Simulation summary

According to DFT-r2SCAN, Na2TlInBr4 [Imma] has a computed smallest direct gap of 3.311 eV.

At the r2SCAN+D3(BJ) level, C₆H₄ClNO [P2₁] (+1% biaxial strain in the (100) plane) shows a hole mass (harmonic mean over directions) of 3.415 m_e, an energy relative to the unstrained cell of 0.126 meV/atom and a mean in-plane stress, positive in tension of 0.138 GPa.

As measured, O17V9 (P-1) has a = 5.422, b = 7.014, c = 14.525 Å (single crystal, single-crystal X-ray diffraction, on the paper's own axes). According to DFT-r2SCAN, Magnéli phase O₁₇V₉ (+1.5% biaxial strain in the (001) plane) has a lattice constant a of 5.488 Å, a lattice constant b of 7.098 Å, a lattice constant c of 14.35 Å, a density of 4.636 g/cm³ and a strain normal to the (001) plane of -1.103 %.

At the optPBE-vdW level, CoPt4Ni3 [I4/mmm] (at 1.5 GPa) shows a density of states within about 0.2 eV of the Fermi level of 1.408 states/eV per atom, a spin polarisation near the Fermi level of -55.26 % and a largest spin moment on one atom of 1.845 μB.

At the DFT-r2SCAN level, a 2D form of BiGeS₄Sb shows an ionization energy of 5.73 eV.

According to DFT-r2SCAN, ordered Ba₀.₅Sr₀.₅Se₀.₇₅Te₀.₂₅ [I4/mmm] (at 2 GPa) has a volume of 34.3 Å³/atom.

According to DFT-r2SCAN, Fe₉ScY₂ [R3̄m] has a computed band gap of 0.00 eV.

At the DFT-r2SCAN level, FeLuSi [Pnma] shows a density of states within about 0.4 eV of the Fermi level of 0.960 states/eV per atom.

At the CAM-B3LYP level, Ba2BiTaO6 [C2/m] (+0.75% uniaxial strain along [001]) shows an onset of strong absorption (10 per μm) of 6.797 eV, a reflectance at 589 nm of 10.80 %, a refractive index at 589 nm of 1.979, an extinction coefficient at 589 nm of 0.000, a refractive index at 193 nm of 2.422 and an extinction coefficient at 193 nm of 0.010.

At the DFT-r2SCAN level, ordered Ba₀.₅Ca₀.₅Cu₄Sb₂ [C2/m] shows a formation energy of -0.25 eV/atom.

At the PET-OMat-S (machine-learned potential) level, Cr₅Mo₂ [I4/mmm] shows a shear modulus (Hill average) of 97.59 GPa, a Young's modulus (Hill average) of 252.4 GPa, an elastic constant C11 of 371.6 GPa, an elastic constant C12 of 96.08 GPa, an elastic constant C13 of 130.2 GPa and an elastic constant C33 of 379.3 GPa.

At the MACE-MPA-0 (machine-learned potential) level, FeIr₂Zn [P4/mmm] (remark: not the ground state) shows a volume of 13.9 Å³/atom.

At the DFT (LDA) level, AlSe [P6₃mc] (on the lattice of GaSe) shows a computed smallest direct gap of 1.735 eV.

At the DFT-HSE06 level, BrCl₄InK₄ [Cm] (+2.4% biaxial strain in the (001) plane) shows a computed smallest direct gap of 4.105 eV.

At the AK13 level, Ca2Ga2O5 [Ima2] (+1.2% uniaxial strain along [010]) shows a computed band gap of 3.45 eV.

At the DFT-PBEsol level, Ag₂BaSe₃SnTe [P1] (-2% biaxial strain in the (001) plane) shows an onset of strong absorption (10 per μm) of 1.563 eV, a reflectance at 589 nm of 38.65 %, a refractive index at 589 nm of 3.939, an extinction coefficient at 589 nm of 1.136, a refractive index at 193 nm of 1.439 and an extinction coefficient at 193 nm of 2.013.